Simulation summary

compound, space group, system, functional, V/N [Å^3/atom], lab value
orthorhombic Li₂GeO₃, No. 36, -, PET-MAD-S 1.6 (machine-learned potential), 10.5, volume 10.66 Å³/atom (diffraction)
trigonal Ti₂S₃Se, No. 156, -, LDA, 18.5, -
hexagonal ZnS, No. 186, +1% equibiaxial strain in (0001), PBEsol, 19.5, "unstrained ZnS (16-layer polytype, P63mc): volume 19.78 Å³/atom (diffraction)"
orthorhombic InAl₃P₂As₂, No. 25, -, PBE, 23.5, -
tetragonal NbP, No. 109, -0.5% equibiaxial strain in (001), MACE-MPA-0 (machine-learned potential), 15.5, -
orthorhombic PdNi₃, No. 47, -, PBEsol, 11.6, -
Cd2SeTe, R3m, +1% biaxial strain in the (0001) plane, PBE, 33.3, -
orthorhombic HfZr₂TiO₈, No. 21, -, PBEsol, 13.4, -
trigonal PtMoSe₃Te, No. 156, -, LDA, 21.2, -
tetragonal ZrVN₂, No. 123, at 2.5 GPa, PET-OMat-S (machine-learned potential), 10.6, -
WMoS2Se2, P-6m2, -4.5% biaxial strain in the (0001) plane, GFN1-xTB (tight binding), 16.8, -
tetragonal ZrCd₂, No. 139, +3% equibiaxial strain in (001), PET-OMAD-S (machine-learned potential), 20.7, -
monoclinic Zr₂Ti₃N₅, No. 12, "ε_[001] = +3%, uniaxial", PBEsol, 10.5, -
zinc-blende GaP, F-43m, -, PW91, 21.2, volume 20.24 Å³/atom (diffraction)
monoclinic RuPtPd₂Si₄, No. 6, -, PBE, 14.7, -
orthorhombic CoNi₃O₄, No. 65, "ε_[001] = +2%, uniaxial", PET-OMat-S (machine-learned potential), 9.6, -
tetragonal TiZrCrN₃, No. 107, -, PBE, 10.4, -
tetragonal Sr₃HfNb₂O₉, No. 123, -, PBEsol, 13.2, -
monoclinic GdPdIn₄, No. 11, -, PBE+U, 23.8, -
hexagonal AlP, No. 187, -, MACE-MPA-0 (machine-learned potential), 16.4, -
hexagonal InBN₂, No. 187, -, PBEsol, 11.5, -
CoPdGe2, P21, -, PBE, 14.6, -
rhombohedral Sn₂SSe, No. 166, -, PBE, 26.4, -
TaVO5, P21/m, +3% biaxial strain in the (010) plane, PET-OMat-S (machine-learned potential), 13.9, unstrained TaVO5 (Pnma): volume 16.19 Å³/atom (diffraction)